| crystal | symmetry | case | experiment | functional | remark | result |
|---|---|---|---|---|---|---|
| BiO2 | P42/mnm | +3.6% uniaxial strain along [001], other dimensions held | - | r²SCAN | - | electronic density of states near the Fermi level (within about 0.2 eV) 0.362 states/eV per atom; stress along the uniaxial loading direction (positive for tension) 8.818 GPa |
| In7Te10 | R32 | (11-20) biaxial strain, ε = +2.4% | - | HSE06@PBE | - | computed E_gap 1.65 eV |
| La4B2N5 | C2/m | +0.8% uniaxial strain along [100] | - | GGA-PBEsol | - | unit-cell edge length a 12.64 angstrom; b 3.633 angstrom; length of lattice vector c 9.121 angstrom; density 6.680 g/cm^3; average distance from each atom to its closest neighbor 1.947 angstrom; shortest La–neighbor distance in the first coordination shell 2.445 angstrom |
| Zintl phase sodium thallide | - | +3% biaxial (110) strain at constant perpendicular cell length | - | PET-MAD-S 1.6 (machine-learned potential) | - | energy difference ΔE with respect to the unstrained lattice 6.426 meV atom⁻¹; mean in-plane stress (negative in compression) 1.208 GPa |
| NiTa2 | Fm-3m | ε_[001] = -0.8%, uniaxial | unstrained NiTa2 (I4/mcm): volume 15.55 Å³/atom (diffraction) | GGA-PBEsol | - | V/N 17.0 A^3/atom |
| CoVS2Se2 | P-6m2 | - | - | PBE+D3(BJ) | - | computed E_gap 0.00 eV |
| ScCu2InO4 | C2/m | ε_[001] = -1.5%, uniaxial | - | r²SCAN | - | computed E_gap 1.51 eV |
| YPtGa | P-62m | - | - | GGA-PBEsol | - | V/N 19.1 A^3/atom |
| Pb4SeSTe2 | P4/mmm | - | - | HSE06 | - | computed Eg^dir 0.445 eV |
| NiInSn | F-43m | - | - | PET-OMat-S (machine-learned potential) | without LO-TO splitting | top zone-centre optical mode 164 cm-1 |
| hafnium diselenide (HfSe2) | - | 2D form | - | r²SCAN | - | conduction band minimum below the vacuum level 4.94 eV |
| bismuth monoiodide (BiI) | F-43m | - | BiI (C2/m): band gap 0.14 eV (ARPES on cleaved) | HSE06 | - | computed E_gap 0.00 eV |
| spinel Lu2CdS4 | - | - | band gap 2.5 eV (powder, 300 K, optical) | RPBE | - | computed E_gap 1.18 eV |
| manganese(II) telluride (MnTe) | Fm-3m | (111) biaxial strain, ε = +0.5% | - | SevenNet-0 (machine-learned potential) | not the ground state | energy difference ΔE with respect to the unstrained lattice 0.229 meV atom⁻¹; mean in-plane stress (negative in compression) 0.312 GPa |
| copper(I) oxide (Cu2O) | Pn-3m | ε_[111] = -1.5%, uniaxial | unstrained Cu2O (Pn-3m): volume 12.97 Å³/atom (diffraction) | GGA-PBEsol | - | V/N 12.6 A^3/atom |
| ordered Cs0.5Rb0.5GeI3 | Pm | - | - | LDA | - | enthalpy of formation -1.11 eV/atom |
| alpha-AuO2F6 | - | ε_[100] = -1%, uniaxial | - | r2SCAN+D3(BJ) | doubtful: the average over energy may be far from the value at the Fermi level itself, and can even change the other way | electronic density of states near the Fermi level (within about 0.2 eV) 0.695 states/eV per atom |
| Sr2RuSnO6 | I4/m | ε_[001] = +1%, uniaxial | - | GGA-PBEsol | - | unit-cell edge length a 5.562 angstrom; length of lattice vector c 8.188 angstrom; density 6.437 g/cm^3; average distance from each atom to its closest neighbor 2.109 angstrom; shortest Sn–neighbor distance in the first coordination shell 2.045 angstrom; longest center-to-vertex distance in the Sn coordination polyhedron 2.094 angstrom |
| Cd5ZnS3Se3 | P3m1 | - | - | r²SCAN | - | bulk elastic modulus 58 GPa |
| wurtzite zinc sulphide | P63mc | - | band gap 3.91 eV (2H, 2 K, gap at Gamma) | PBE0 | - | computed E_gap 3.97 eV |
| hcp ruthenium metal | - | (10-10) biaxial strain, ε = -3% | unstrained Ru (P63/mmc): volume 13.55 Å³/atom (diffraction) | EAM (force field) | - | V/N 13.3 A^3/atom |
| LaCo2As2 | I4/mmm | (001) biaxial strain, ε = +1.5% | - | LDA | - | DOS at EF 0.579 states/eV per atom; spin polarisation near the Fermi level -14.81 %; maximum spin magnetic moment on a single atom 0.728 μB; mean in-plane stress (negative in compression) 2.846 GPa |
| PbSbAsO6 | P312 | (0001) biaxial strain, ε = -1% | - | WC | - | energy difference ΔE with respect to the unstrained lattice 2.507 meV atom⁻¹; mean in-plane stress (negative in compression) -2.860 GPa |
| C15 CaPd2 | Fd-3m | - | - | GGA-PBEsol | - | enthalpy of formation -0.68 eV/atom |